| Compound | Symmetry | System | experiment | Functional | Remark | Result |
|---|---|---|---|---|---|---|
| diamond (C) | - | uniaxially strained by -1% along [001] | - | LCBOP (force field) | - | softest optical mode frequency at q = 0 (negative if unstable) 1049 cm-1 |
| MgO | Pm-3n | -3% biaxial strain in the (001) plane, other dimensions held | unstrained MgO (rocksalt, Fm-3m): highest zone-centre phonon 396 cm⁻¹ (single crystal, 300 K, infrared spectroscopic ellipsometry) | DFT (PBE) | without LO-TO splitting | ω_max(Γ) 745 cm-1 |